Simulation summary

At the DD-r2SCANH level, InAl3Ga3P4Sb3 in Cm, no. 8 shows a calculated bandgap of 1.0 eV.

At the vdW-DF-C09 level, Ruddlesden-Popper strontium orthotitanate (under +1.5% shear between [001] and [110]) shows a calculated bandgap of 2.0 eV. Measurements on unstrained Sr2TiO4 (I4/mmm) find a band gap of 3.52 eV (powder, 295 K, diffuse reflectance).

At the GW (G0W0 from HSE06) level, BaAu2SiTe3Se in P1 (+1.6% uniaxial strain along [100], other dimensions held) shows a calculated bandgap of 1.7 eV.

At the B1WC level, CdHg2ZnTeS3 in Amm2, no. 38 (under +2.25% shear between [010] and [001]) shows a calculated bandgap of 0.9 eV.